Computed values

Li2 Pd1 Si1 (#216) was studied in r2SCAN, from the optical spectrum, where its free-carrier plasma energy equals 7.63 eV. YZn2 (Imma) was studied in GGA-PBEsol, where its density equals 6.36 g cm⁻³ and its density of states at the Fermi level equals 0.64 per eV per atom. Within Boltzmann equation in PET-MAD, on a structure that the potential relaxed and DFT didn't, Ni1 P1 Sc1 (#216) (temperature: 300) is found to have an average lattice thermal conductivity at 300 K from the Boltzmann transport equation with a machine-learned potential of 8.23 W/(m K), a highest principal lattice thermal conductivity at 300 K from the Peierls–Boltzmann equation with a machine-learned force field of 8.23 W/(m K), a MLIP-BTE phonon thermal conductivity at 300 K, minimised over all directions of 8.23 W/(m K), an anisotropy factor κ_lat(max)/κ_lat(min) at T = 300 K from the BTE with MLIP force constants of 1.00, a direction-averaged LTC in the isotopically pure limit at 300 K (MLP-based phonon BTE) of 8.32 W/(m K) and an average phonon linewidth as a percentage of frequency at 300 K from a BTE calculation with a machine learning potential (MLP) of 1.3 %. Hf1 N2 Ti1 (#141) was studied in r²SCAN, where its density equals 9.91 g cm⁻³, its energy of cohesion equals 7.05 eV/atom and its density of states at the Fermi level equals 0.381 per eV per atom. In experiments on LaGeBO5 (P31), the volume is 12.23 Å³/atom (diffraction). Within r²SCAN, LaGeBO5 (P31) is found to have a cell volume per atom of 12.2 Å3/atom. L12 La3In (Pm-3m) was studied in r2SCAN+rVV10 (remark: the magnetic order is undecided), where its largest local moment equals 0.14 μB, its Js equals 0.06 T, its abs(P(EF)) equals 15 % and its ferromagnetic stabilization energy relative to the lowest competing magnetic order equals 0.8 meV per magnetic atom. B2 Co3 Gd1 (#191) was studied in PBEsol, quasi-harmonic to first order, where its axial thermal expansivity in the c direction at 300 K from DFT-PBEsol equals 16.4 ppm/K. Within r²SCAN, Ag1 La2 O4 (#139) is found to have a density of 7.00 g cm⁻³, an energy of cohesion of 5.89 eV/atom and a density of states at the Fermi level of 0.078 per eV per atom. K2 P2 Si1 (#72) was studied in HSE06, where its calculated E_gap equals 1.98 eV. Al1 Mo1 Zr2 (#225) was studied in PET-OMAD, where its MLIP-predicted thermal pressure coefficient αK_T at 300 K equals 3.22 MPa/K. Within r2SCAN+rVV10, Na2CuP (Cmcm) is found to have a density of 3.05 g cm⁻³, an E_compound − E_competing phases of -39 meV per atom and an energy of cohesion of 2.94 eV/atom. Within Pollmann-Büttner model on r2SCAN+rVV10, with the ions' screening, RbTl3Br4 (Im-3m) is found to have a direct excitonic binding energy corrected for screening by lattice polarization of 0.0213 eV and an exciton radius for the direct transition with phonon screening of 19.5 angstrom.